Computed values

According to PET-OMat-S (machine-learned potential), Hf₄RhPd (space group Cmmm) has a wavenumber of the lowest-lying optical phonon at the Brillouin zone centre (negative if imaginary) of 77.93 1/cm.
According to DFT (PBEsol), Be₃HgZn₂Te₆ (space group P3m1) has a calculated largest gap near E_F of 0.760 eV and a calculated E_LUMO − E_HOMO of 0.760 eV.
According to DFT-LDA, the (101̄1) face of SrAg₂Te₂ (space group P3̄m1) (film thickness 10.6 Å) (remark: doubtful: it includes the strain energy of another functional's geometry) has a surface formation energy of 0.32 J m-2.
According to PBEsol+D3(BJ), a sheet of Ga4SeS3 (space group C2/m) (2 layers) has an E_vac − E_CBM of 3.95 eV.
According to HISS, Zn3SSe2 (space group Cc) has a calculated bandgap of 3.05 eV.
According to DFT (r2SCAN), the (112̄0) face of Sc₄Au₂AgGa (space group R3̄m) (film thickness 7.1 Å) has a mean nearest-neighbour distance of 2.815 Å, a vertical distance between the film's topmost and bottommost nuclei of 5.385 Å and a minimum interatomic distance of 2.707 Å.
According to DFT (PBEsol), Ba2F5 (space group Ibam) has a formation enthalpy of -3.31 eV/atom.
According to optB88-vdW, the (110) face of Zr₂Pt₂AlBi (space group I4̄2d) (film thickness 6.7 Å) has a calculated bandgap of 0.00 eV.
According to DFT (r2SCAN), a (100) film of ScFeSi (about 10 Å thick (on the ordered crystal's own axes)) has a calculated bandgap of 0.00 eV.
At the DFT (PBEsol) level, the (112̄0) face of SrSbAsO₆ (space group P312) (film thickness 5.1 Å) shows an ionization energy of 6.43 eV.
In experiments on In2Te5 (phase not stated), the formation enthalpy is -175.3 kJ/mol (298.15 K). At the PET-MAD-S 1.6+D3(BJ) (machine-learned potential) level, In₂Te₅(II) shows a formation enthalpy of -0.32 eV/atom.
At the DFT (r2SCAN) level, TlAlPo2 (space group I4/mcm) shows a calculated bandgap of 0.62 eV.
At the rev-vdW-DF2 level, a neutral F vacancy in ZrP2O6F2 (space group P-3) (33-atom cell) (remark: doubtful) shows a cell spin magnetic moment of 1 μ_B.
At the DFT (PBEsol) level, Sr₃CaZn₂ (space group P4mm) shows a density of electronic states g(E) within roughly 0.2 eV on either side of the Fermi level of 0.819 states/eV per atom, a Hill shear modulus of 14.71 GPa, an E_Hill of 35.93 GPa, an elastic modulus C11 of 44.96 GPa, an elastic modulus C12 of 8.82 GPa and an elastic modulus C13 of 13.56 GPa.
According to r²SCAN+SOC, PdSe (space group P4₂/m) has a density of electronic states g(E) within roughly 0.4 eV on either side of the Fermi level of 0.347 states/eV per atom.
At the PET-MAD-S 1.6 (machine-learned potential) level, Ir2RhS8 (space group P-1) shows a Hill shear modulus of 72.94 GPa, an E_Hill of 178.2 GPa, a highest Gamma-point phonon wavenumber of the calculated cell of 426.8 1/cm, an enthalpy of mixing ΔH_mix from the R3̄ end members Ir₃S₈ and Rh₃S₈ of 4.137 meV per atom, a Poisson's ratio (Hill) of 0.221 and a v_L (polycrystal) of 5.509 km s⁻¹.
At the DFT (r2SCAN) level, the point defect Co_Ni in NiAgAl₂ (space group P4/mmm) (1-in-8 replacement) (remark: doubtful) shows a density of electronic states g(E) within roughly 0.4 eV on either side of the Fermi level of 0.295 states/eV per atom.
According to MACE-MPA-0 (machine-learned potential), Cu₄Hg₂Sn₂SeSTe₆ (space group Cm) has a Hill shear modulus of 15.62 GPa, an E_Hill of 41.69 GPa, a highest Gamma-point phonon wavenumber of the calculated cell of 255.5 1/cm, an enthalpy of mixing ΔH_mix from the Cm end members Cu₂HgSnSeTe₃ and Cu₂HgSnSTe₃ of -0.055 meV per atom, a Poisson's ratio (Hill) of 0.334 and a v_L (polycrystal) of 3.166 km s⁻¹.
According to r²SCAN+SOC, TaAl (space group I4₁/amd) has a density of electronic states g(E) within roughly 0.2 eV on either side of the Fermi level of 0.525 states/eV per atom and a Fermi velocity averaged over the Fermi surface of 4.920 10⁵ m/s.
According to hybrid DFT (HSE06), Ta substituting for Zr (site 2 of 2) in Zr4AuC2As (space group P-6m2) (1 in 16) has a density of electronic states g(E) within roughly 0.4 eV on either side of the Fermi level of 0.413 states/eV per atom.
According to DFT (PBEsol), the point defect V_Sn (q = 0) (next to 1 Ge, 1 Si and 2 Sn) in Sn₃Ge₂Si₇ (space group Cm) (36-atom cell, chemical potentials of the pure elements) has a formation energy of 0.80 eV.
According to PET-OMat-S (machine-learned potential), Ga₂Al₂BAs₅ (space group R3m) has a Hill shear modulus of 42.34 GPa, an E_Hill of 105.7 GPa, an elastic modulus C11 of 127.5 GPa, an elastic modulus C12 of 42.65 GPa, an elastic modulus C13 of 34.04 GPa and an elastic modulus C33 of 153.3 GPa.
At the r²SCAN+SOC level, the (100) face of Y₅SiSe₅ (space group C2/m) (film thickness 6.1 Å) shows an E_vac − E_F of 3.50 eV.
According to vdW-DF3-opt2, Ta₂PtGe₂ (space group C2/m) has a formation enthalpy of -0.27 eV/atom.
At the hybrid DFT (HSE06) level, a film with its surfaces parallel to the (001) planes of TiGa₂ (ca. 12 Å thick, outermost gallium exchanged for germanium) shows a calculated bandgap of 0.00 eV.
At the DFT (PBEsol) level, a neutral V vacancy in V6PdAl (space group Pm-3) (32-atom cell) shows a density of electronic states g(E) within roughly 0.4 eV on either side of the Fermi level of 1.257 states/eV per atom.
At the r²SCANh level, the point defect Heᵢ (q = 0) in LiCaUF₈ (space group I4̄) (33-site supercell) (remark: doubtful) shows a calculated largest gap near E_F of 2.457 eV.
At the HISS level, VZn₈ (space group I4/mmm) shows a density of electronic states g(E) within roughly 0.4 eV on either side of the Fermi level of 0.224 states/eV per atom, a DOS spin polarization near E_F of -12.37 % and a highest spin moment of any atom of 2.388 μ_B.
At the PBEsol+DMFT level, the point defect Zr_Ti in TiRhCo₄ (space group F4̄3m) (1-in-4 replacement) shows a largest persistent d-electron local moment in the paramagnet of 0.684 μ_B and a maximum instantaneous local moment of a d shell of 1.607 μ_B.
According to SCAN+rVV10, Lu₃TeSe₂H₃ (space group R32) has a directional harmonic mean hole mass ⟨1/m_h*⟩⁻¹ of 0.182 mₑ and an enthalpy of mixing ΔH_mix from the P6̄m2 end members LuTeH and LuSeH of 26.01 meV per atom.
At the hybrid DFT (HSE06) level, the (110) face of Nb₃Cr (space group Fm3̄m) (film thickness 4.5 Å) shows a calculated bandgap of 0.00 eV.
Experimentally, FePbO3 (charge-ordered orthorhombic perovskite superstructure, Cmcm) has an ordered moment of 3.8 μB (for Fe, 2 K, neutron powder diffraction). At the rev-vdW-DF2 level, FePbO3 (space group R-3) shows a density of electronic states g(E) within roughly 0.4 eV on either side of the Fermi level of 0.555 states/eV per atom, a DOS spin polarization near E_F of -94.87 % and a highest spin moment of any atom of 1.664 μ_B.